Calculated properties

crystal & symmetry & system & method & remark & result & observed \\
\hline
α-MgH$_{2}$ & P4$_{2}$/mnm, no. 136 & - & PBE0+D3(BJ) & - & calculated energy gap 5.50 eV & - \\
scandium aluminum oxide (ScAlO$_{3}$) & Cm, no. 8 & -0.8% uniaxial strain along [100] & LDA & doubtful: the differences between the cells may be largely numerical noise or rounding & effective mass of electrons 1.59 m₀ & - \\
Mo$_{4}$SSe$_{5}$Te$_{2}$ & P3m1, no. 156 & P3m1 order with 4% unlike pairs & PBE0@PBE & - & calculated E$_{g}$ (direct) 1.867 eV & - \\
magnesium lead oxide (MgPbO$_{2}$) & P4/nmm, no. 129 & -0.8% uniaxial strain along [001] & HSE06@PBE & - & calculated energy gap 2.84 eV & - \\
iron cobalt silicide (Fe$_{3}$Co$_{3}$Si$_{2}$) & R3m, no. 160 & -1.5% biaxial strain in the (0001) plane & LDA & - & magnetization M 1.31 μ_B/atom & unstrained Fe1.5Co1.5Si (alloy, Fm-3m): saturation moment per atom = 1.405 μB (1.8 K, SQUID magnetometry) \\
NbWS$_{2}$Te$_{2}$ & P$\bar{6}$m2, no. 187 & - & GGA-PBE & doubtful: it includes the strain energy of another functional's geometry & formation enthalpy -0.52 eV per atom & - \\
oP10-FeB$_{4}$ & - & -0.8% biaxial strain in the (100) plane & GGA-PBEsol & - & atomic volume 7.0 Å³/atom & unstrained FeB4 (Pnnm): volume = 7.28 Å³/atom (diffraction) \\
wurtzite InAs & - & +2.4% biaxial strain in the (11-20) plane, other dimensions held & LDA & - & ⟨d$_{NN}$⟩ 2.647 Å; distance from indium to the closest atom in its first coordination shell 2.647 Å; distance from In to its farthest first-shell neighbor 2.672 Å & - \\
W$_{2}$Se$_{3}$Te & - & sheet, +0.8% biaxial strain in its plane & r²SCAN+SOC & doubtful & electron affinity (EA) 3.62 eV & - \\
strontium tin sulfide (SrSnS$_{2}$) & P2$_{1}$/c, no. 14 & on the lattice of BaSnS2 & GGA-PBE & - & calculated energy gap 1.25 eV & - \\
MgGeO$_{3}$ & C2/m, no. 12 & -2% biaxial strain in the (001) plane & revPBE+D3(BJ) & - & orientationally averaged effective hole mass (harmonic average) 2.886 m₀ & - \\
GaAlN2 & P3m1 & P3m1 order with 38% unlike pairs & r²SCAN & doubtful: it includes the strain energy of another functional's geometry & E − E(P3m1 order, 25% unlike pairs) -0.152 meV per atom & - \\
LiKHI & P4mm, no. 99 & +3% biaxial strain in the (100) plane & GW (G₀W₀@PBE) & - & calculated energy gap 5.48 eV & - \\
SiO$_{2}$ & P6$_{2}$22, no. 180 & - & HSE06@PBE & - & calculated E$_{g}$ (direct) 7.727 eV & SiO2 (P42/mnm): optical gap = 8.75 eV (single crystal, 290 K, optical absorption threshold) \\
copper gallium tungsten oxide (CuGaW$_{2}$O$_{8}$) & C2/c, no. 15 & on the lattice of CuInW2O8 & B3LYP & - & calculated energy gap 2.06 eV & - \\
V$_{2}$SrB$_{2}$O$_{7}$ & R32, no. 155 & - & r²SCAN & - & magnetization M 0.00 μ_B/atom & - \\
magnesium tin nitride (MgSnN$_{2}$) & P3m1, no. 156 & - & LDA & - & formation enthalpy -0.51 eV per atom & - \\
2H-SiC & - & - & r²SCAN & - & Debye temperature (elastic) 1191 K & SiC (3-layer polytype, F-43m): Debye temperature = 1110 K (calorimetric, T→0 limit from published cryogenic heat capacities) \\
gold oxide (Au$_{2}$O$_{3}$) & Fdd2, no. 43 & - & GGA-PBE & doubtful & formation enthalpy -0.10 eV per atom & formation enthalpy = -13 kJ/mol (powder, differential scanning calorimetry of thermal decomposition) \\
strontium zirconium titanium oxide (Sr$_{2}$ZrTiO$_{6}$) & I4/m, no. 87 & at 6 GPa & GGA-PBEsol & - & atomic volume 12.3 Å³/atom & - \\
LuGe2 & Cmmm & - & rev-vdW-DF2 & doubtful: the cell isn't fully relaxed & atomic volume 20.3 Å³/atom & - \\
tungsten molybdenum selenide (WMoSe$_{4}$) & P$\bar{3}$m1, no. 164 & - & PET-MAD-S 1.6 (machine-learned potential) & doubtful: it includes the strain energy of another functional's geometry & formation enthalpy -0.66 eV per atom & - \\
W$_{4}$S$_{7}$Te & Cm, no. 8 & - & PBE+D3(BJ) & - & orientationally averaged effective hole mass (harmonic average) 0.755 m₀ & - \\
β-In$_{2}$CdSe$_{4}$ & I$\bar{4}$, no. 82 & - & r²SCAN & - & calculated E$_{g}$ (direct) 1.447 eV & smallest direct gap = 1.49 eV (β, absorption edge) \\